{"formula": "Al1 Ga2 N3", "sg": "Cm, monoclinic", "case": "neutral gallium vacancy (VGa) (site 4 of 4), relative to the pure elements, supercell of 24 atoms", "xc": "MACE-MPA-0 (machine-learned potential)", "formation energy [eV]": 6.95}
{"formula": "(001) pseudobrookite-type MgTi2O5 surface", "case": "5.1 Å thick", "xc": "RPBE", "remark": "doubtful: it includes the strain energy of another functional's geometry", "surface formation energy [J/m²]": 0.96}
{"formula": "Cs2HfCl6", "sg": "Fm-3m", "case": "(111) surface, 17.9 Å film", "xc": "DFT-LDA", "calculated minimum direct band gap [eV]": 4.064, "observed": "bulk Cs2HfCl6 (Fm-3m): optical gap 5.6 eV (powder, photoluminescence excitation maximum of the intrinsic 375 nm emission)"}
{"formula": "2H-WS2", "sg": "P63/mmc", "case": "neutral W vacancy, 24-atom cell, W-rich", "xc": "revTPSS", "remark": "doubtful: it includes the strain energy of another functional's geometry", "formation energy [eV]": 6.48}
{"formula": "gamma-Ge3N4", "case": "carbon dopant on a nitrogen site (CN), 1 in every 16 substituted", "xc": "DFT (PBEsol)", "substitutional energy [eV]": 3.26}
{"formula": "WC-type MoN", "sg": "P-6m2", "case": "(11-20) surface, 7.1 Å film", "xc": "DFT-LDA", "remark": "doubtful: it includes the strain energy of another functional's geometry", "surface formation energy [J/m²]": 2.63}
{"formula": "C1 Ge1 Si6", "sg": "Cm, monoclinic", "xc": "DFT-LDA", "N(E) within ~0.4 eV of E_F [states/eV per atom]": 0.086, "energy relative to the composition-weighted average of GeSi3 and CSi3 in their C2/m forms [meV per atom]": 2.550}
{"formula": "(100) As1 Fe1 Li1 surface", "sg": "P4/nmm, tetragonal", "case": "7.6 Å thick", "xc": "DFT (PBE)", "N(E) within ~0.2 eV of E_F [states/eV per atom]": 0.615, "spin polarization around the Fermi energy [%]": -25.23, "largest atomic spin magnetic moment [Bohr magnetons]": 2.104}
{"formula": "Ag1 P2 Se6 V1", "sg": "C2, monoclinic", "xc": "DFT-LDA", "remark": "doubtful: it includes the strain energy of another functional's geometry", "formation energy [eV atom⁻¹]": -0.21}
{"formula": "C14 ZrAl2", "sg": "P63/mmc", "case": "neutral Zr vacancy, 36-atom cell", "xc": "DFT (PBEsol)", "N(E) within ~0.4 eV of E_F [states/eV per atom]": 0.369}
{"formula": "(010) Ge1 O4 Ti1 surface", "sg": "Cmmm, orthorhombic", "case": "9.8 Å thick", "xc": "vdW-DF2", "IP [eV]": 7.72}
{"formula": "4H-Ge", "sg": "P63/mmc, hexagonal", "case": "neutral lithium interstitial (Li_i), 32-atom supercell", "xc": "DFT (r2SCAN)", "maximum host-atom displacement Δr_max [Å]": 0.062}
{"formula": "(11-20) Al1 Ga1 Hg1 O4 surface", "sg": "R3m, rhombohedral", "case": "4.7 Å thick", "xc": "DFT (PBEsol)", "IP [eV]": 6.83}
{"formula": "Ge1 Pd3 Si3 Ti1", "sg": "Pm, monoclinic", "xc": "DFT (PBEsol)", "formation energy [eV atom⁻¹]": -0.53}
{"formula": "antifluorite Na2Se", "xc": "PBE+D3", "cell volume per atom [Å³ per atom]": 26.2, "observed": "volume 26.31 Å³/atom (diffraction)"}
{"formula": "Ga4AlP4As", "sg": "Imm2", "case": "(100) surface, 3.9 Å film", "xc": "PBE+D3(BJ)", "remark": "doubtful: it includes the strain energy of another functional's geometry", "surface formation energy [J/m²]": 0.83}
{"formula": "Rh", "sg": "Fm-3m", "case": "(311) surface, 4.6 Å film", "xc": "DFT (PBE)", "calculated energy band gap [eV]": 0.00, "observed": "bulk Rh (Fm-3m): band gap 0 eV (a metal, no gap)"}
{"formula": "VNbO4", "sg": "Pmma", "xc": "DFT (r2SCAN)", "remark": "doubtful: it includes the strain energy of another functional's geometry", "formation energy [eV atom⁻¹]": -2.60}
{"formula": "rutile GeO2", "sg": "P42/mnm", "case": "(100) surface, 17.7 Å film", "xc": "DFT (PBEsol)", "⟨d_NN⟩ [Å]": 1.869, "film thickness t from the outermost nuclear positions [Å]": 17.46, "smallest interatomic separation [Å]": 1.822}
{"formula": "Ge1 O8 Sn3", "sg": "R3m, rhombohedral", "xc": "AM05", "remark": "doubtful: it includes the strain energy of another functional's geometry", "formation energy [eV atom⁻¹]": -1.26}
{"formula": "(010) In1 N5 Sc4 surface", "sg": "Immm, orthorhombic", "case": "4.6 Å thick", "xc": "rVV10", "remark": "doubtful: it includes the strain energy of another functional's geometry", "surface formation energy [J/m²]": 1.26}
{"formula": "(100) MnP-type PdSi surface", "sg": "Pnma, orthorhombic", "case": "11.1 Å thick", "xc": "DFT (PBE)", "N(E) within ~0.2 eV of E_F [states/eV per atom]": 0.371}
{"formula": "Nb2SC MAX phase", "sg": "P63/mmc", "case": "(11-20) surface, 6.5 Å film", "xc": "DFT (PBEsol)", "surface formation energy [J/m²]": 2.24}
{"formula": "(0001) hcp K surface", "sg": "P63/mmc, hexagonal", "case": "15.6 Å thick", "xc": "PBE+D3(BJ)", "N(E) within ~0.2 eV of E_F [states/eV per atom]": 0.824}